{"compound": "SnBaF₆", "space_group": "R3̄m", "system": "+1% strain applied along the [112̄0] axis", "method": "r2SCAN", "εs": 9}
{"compound": "Zn₃PdN", "space_group": "Pm3̄m", "method": "PBEsol", "D(E) averaged from about 0.2 eV below to about 0.2 eV above EF [states/eV per atom]": 0.377, "Hill-averaged shear modulus GH [GPa]": 31.64, "polycrystalline Young's modulus (Hill) [GPa]": 87.92, "elastic constant C11 [GPa]": 168.0, "elastic constant C12 [GPa]": 115.0, "elastic constant C44 [GPa]": 35.61}
{"compound": "CdAgLaSb₂", "space_group": "P3m1", "system": "2 GPa", "method": "PBEsol", "volume per atom [Å3/atom]": 27}
{"compound": "VMo2NbC4", "space_group": "Cmmm", "method": "PBEsol", "remark": "without LO-TO splitting", "highest optical phonon frequency at Γ [1/cm]": 714}
{"compound": "ZrRb₂Br₆", "space_group": "I4/m", "method": "LDA", "ΔHf [eV/atom]": -2.1}
{"compound": "SnAu₂Sc", "space_group": "I4/mmm", "method": "rev-vdW-DF2", "remark": "without LO-TO splitting", "highest optical phonon frequency at Γ [1/cm]": 160}
{"compound": "Ga₄GeSb₂Te", "space_group": "I4̄2m", "method": "r²SCAN+D3(BJ)", "ΔHf [eV/atom]": -0.2}
{"compound": "VCu₂LiSe₂S₂", "space_group": "P2", "method": "DD-r²SCANH", "theoretical energy band gap [eV]": 2.3}
{"compound": "Bi₂CaO₆", "space_group": "P3̄1m", "method": "MACE-MPA-0 (machine-learned potential)", "Hill-averaged shear modulus GH [GPa]": 35.76, "polycrystalline Young's modulus (Hill) [GPa]": 93.43, "elastic constant C11 [GPa]": 180.1, "elastic constant C12 [GPa]": 102.0, "elastic constant C13 [GPa]": 45.70, "elastic constant C33 [GPa]": 77.00}
{"compound": "FeTi₅", "space_group": "P4/mmm", "method": "r2SCAN", "remark": "without LO-TO splitting", "highest optical phonon frequency at Γ [1/cm]": 320}
{"compound": "Al₄Y₅La", "space_group": "P4/mmm", "method": "PBEsol", "remark": "without LO-TO splitting", "highest optical phonon frequency at Γ [1/cm]": 238}
{"compound": "MgTe", "space_group": "F4̄3m", "method": "PET-OMat-S (machine-learned potential)", "volume per atom [Å3/atom]": 35, "lab value": "MgTe (P63mc): volume 33.00 Å³/atom (diffraction)"}
{"compound": "Au₂ZnMgK₂Se₄", "space_group": "C222", "method": "optB88-vdW", "ΔHf [eV/atom]": -0.9}
{"compound": "CuTiHf", "space_group": "P4/nmm", "method": "HSE06", "theoretical energy band gap [eV]": 0.0}
{"compound": "SnGaAuPd₂", "space_group": "P3m1", "method": "LDA", "D(E) averaged from about 0.2 eV below to about 0.2 eV above EF [states/eV per atom]": 0.428}
{"compound": "NiFeF₆", "space_group": "R3̄", "method": "LDA", "remark": "doubtful: it includes the strain energy of another functional's geometry", "ΔHf [eV/atom]": -2.0}